First-principles data

r2SCAN+rVV10 predicts that Rb12KO7 (R-3) has a volume of 29.6 Å³/atom.
DFT (r2SCAN) gives CoNi4Cu (P4/mmm, #123) a volume of 10.7 Å³/atom.
r2SCAN+rVV10 gives C4H9CdCl3N2O (P2_1/c, #14) a volume of 11.9 Å³/atom. In the lab, C4H9CdCl3N2O (P21/c) shows a volume of 12.58 Å³/atom (293 K, diffraction).
DFT (r2SCAN) predicts that Sr2AgO2F (R-3m) has a volume of 19.2 Å³/atom.
DFT (r2SCAN) gives MgRhCuGa (Pmmm, #47) a volume of 13.9 Å³/atom.
DFT (r2SCAN) gives BaV6Se8 (R-3) a volume of 22.0 Å³/atom.
DFT (r2SCAN) gives Sc3Hf3FeTe2 (Amm2, #38) a volume of 21.2 Å³/atom.
r2SCAN+U predicts that Cr2O2(PO4)(P2O7) (P2_1/c, #14) has a volume of 12.4 Å³/atom.
r2SCAN+rVV10 gives C12H8Cl5NO (P-1, #2) a volume of 12.2 Å³/atom.
DFT (r2SCAN) gives AgIn3 (R-3m, #166) a volume of 23.6 Å³/atom.
DFT (r2SCAN) gives La2RhPd3Si4 (P-4m2, #115) a volume of 18.1 Å³/atom.
DFT (r2SCAN) gives Zr3Co2Au3 (P-62m) a volume of 17.3 Å³/atom.